Calculated properties

Compound; Space group; Case; Functional; Remark; Result; measured
Li2BiNbO6; R-3; -; DFT (LDA); -; volume 11 Å³ per atom; -
GaAlBi2; P-4m2; -; DFT-PBE; -; "lattice constant a 4.573 Å; lattice constant c 6.404 Å; density 6.382 g/cm³; mean distance to the nearest neighbour 2.790 Å"; -
PbRuO3; I4/mcm; -; WC; -; "density of states within about 0.2 eV of the Fermi level 0.641 states/eV per atom; spin polarisation near the Fermi level -33.87 %; largest spin moment on one atom 0.829 μB"; -
Mg3MnO4; C2/m; [001] axis strained by +1.5%, remaining dimensions unchanged; rigid-ion Morse (force field); -; "energy relative to the unstrained cell 1.892 meV/atom; uniaxial stress, positive in tension 4.030 GPa"; -
InGa3Se4; Cm; (100) in-plane biaxial strain of +0.8%; r2SCAN+D3(BJ); -; mean electron effective mass 0.13 electron masses; -
NiCu2Al6; P-3m1; -; PET-OMat-S (machine-learned potential); without LO-TO splitting; highest zone-center phonon frequency 301 cm⁻¹; -
PdNi; P-6m2; (10-10) in-plane biaxial strain of -0.75%; DFT (LDA); -; net magnetic moment 0.5 μB per atom; -
HfZr3O8; Cmmm; 6 GPa; DFT-PBEsol; doubtful; hole mass (harmonic mean over directions) 0.700 m_e; -
WNbMo2; Imm2; -; DFT-PBEsol; -; volume 16 Å³ per atom; -
SnSi3O8; Cmmm; -; HSEsol; -; calculated smallest direct gap 5.303 eV; -
PbCdS2; P3m1; 3 GPa; DFT-PBE; -; change in volume -6.608 %; -
Cu3Ga; Pmmm; -; DFT-PBEsol; -; "density 8.811 g/cm³; mean distance to the nearest neighbour 2.549 Å; lattice constant a 2.638 Å; lattice constant b 3.589 Å; lattice constant c 5.182 Å; mean distance from the Ga site to its 12 nearest neighbours 2.601 Å"; -
Sc2InGaO6; R3; -; HSEsol; -; calculated smallest direct gap 5.461 eV; -
Cu6GaAlF12; R-3m; -; PET-MAD-S 1.6 (machine-learned potential); -; lowest optical phonon at the zone centre (negative if imaginary) -104.1 cm⁻¹; -
Ba3Zr2SnO9; P4/mmm; 4 GPa; revPBE; -; calculated band gap 2.8 eV; -
Nb4CN3; P3m1; P3m1 chemical order, 12% hetero-pairs; r2SCAN+D3(BJ)-ATM; -; formation energy -1.0 eV per atom; -
alpha-Si3N4; P31c; -1% uniaxial strain parallel to [0001]; GFN1-xTB (tight binding); -; volume 11 Å³ per atom; unstrained Si3N4 (P31c): volume 10.49 Å³/atom (diffraction)
Sr2MoCrO6; P4/mmm; +1% biaxial strain in the (001) plane; DFT (LDA); not the ground state; strain normal to the (001) plane -0.672 %; -
infinite-layer CaCuO2; -; biaxially strained by -4.5% in the (100) plane, cell otherwise fixed; PET-MAD-S 1.6 (machine-learned potential); -; "energy relative to the unstrained cell 50.69 meV/atom; mean in-plane stress, positive in tension -17.77 GPa"; -
GeSi4C4Sn; Imm2; -; MACE-MPA-0 (machine-learned potential); -; bulk modulus 149 GPa; -
delafossite PdCoO2; R-3m; at 3 GPa; optB88-vdW; -; "density of states within about 0.2 eV of the Fermi level 0.180 states/eV per atom; mean Fermi velocity 4.732 10⁵ m/s"; -
InVP2Br2; P-6m2; -; DFT (LDA); -; volume 22 Å³ per atom; -
RuCo2Pd2Si10; I4mm; at 12 GPa; revTPSS; -; volume 13 Å³ per atom; -
Sr2HfPbO6; I4/m; -; PW91; -; formation energy -2.6 eV per atom; -